First-principles data

Calculations on trigonal Na2PbGeO4 (P-3m1) (at 4 GPa) with PET-OMAD-S (machine-learned potential) yield a mean atomic volume of 15.0 Å³/atom. With PET-MAD-S 1.6+D3(BJ) (machine-learned potential), we obtain for rhombohedral tin carbide (R3m) (+1.5% biaxial strain in the (0001) plane) a mean atomic volume of 16.3 Å³/atom. With MACE-MPA-0 (machine-learned potential), we obtain for ferroelectric orthorhombic zirconia (+0.75% uniaxial strain along [001]) a mean atomic volume of 11.9 Å³/atom. As measured, unstrained ZrO2 (Pca21) has a volume of 11.28 Å³/atom (diffraction). With SevenNet-l3i5 (machine-learned potential), we obtain for TaRu2IrO8 (Imm2) (at 10 GPa) a mean atomic volume of 10.8 Å³/atom. With MACE-MPA-0 (machine-learned potential), we obtain for rhombohedral PbTiN2 (R-3m) a mean atomic volume of 13.5 Å³/atom. Calculations on orthorhombic Ti4Ni7Ga2 (Pbam) with DFT (PBE) yield a mean atomic volume of 13.1 Å³/atom. With PBE+D3(BJ), we obtain for AlB2N3 (P-6m2) a mean atomic volume of 10.7 Å³/atom. With rev-vdW-DF2, we obtain for monoclinic SnGe3Te4 (Pm) (+3% biaxial strain in the (001) plane) a mean atomic volume of 30.5 Å³/atom. With DFT (PBEsol), we obtain for wurtzite AlAs (P63mc) (-1% biaxial strain in the (10-10) plane) a mean atomic volume of 22.7 Å³/atom. Experiment gives unstrained AlAs (F-43m) a volume of 22.67 Å³/atom (diffraction). With DFT (r2SCAN), we obtain for A15 V3Ge (Pm-3n) (-4.5% biaxial strain in the (001) plane) a mean atomic volume of 12.6 Å³/atom. Experimentally, unstrained V3Ge (Pm-3n) has a volume of 13.61 Å³/atom (diffraction). Calculations on FePtPdNi (Pmmm) with DFT (PBE) yield a mean atomic volume of 13.6 Å³/atom. With PET-OMat-S+D3(BJ) (machine-learned potential), we obtain for Hf2ZrSe6 (P-3m1) (+1.2% biaxial strain in the (0001) plane) a mean atomic volume of 24.7 Å³/atom. Calculations on γ-nickel (no spin) with DFT (r2SCAN) yield a mean atomic volume of 10.4 Å³/atom. Measurements on Ni (Fm-3m) find a volume of 10.94 Å³/atom (diffraction). With MACE-MPA-0 (machine-learned potential), we obtain for PtFe5 (P-3m1) a mean atomic volume of 12.8 Å³/atom. Calculations on Hf2ZrNbO8 (P-4m2) (-1.5% uniaxial strain along [110]) with DFT (PBE) yield a mean atomic volume of 11.1 Å³/atom. Calculations on ZrMn4Al8 (I4/mmm) with DFT (PBE) yield a mean atomic volume of 14.4 Å³/atom.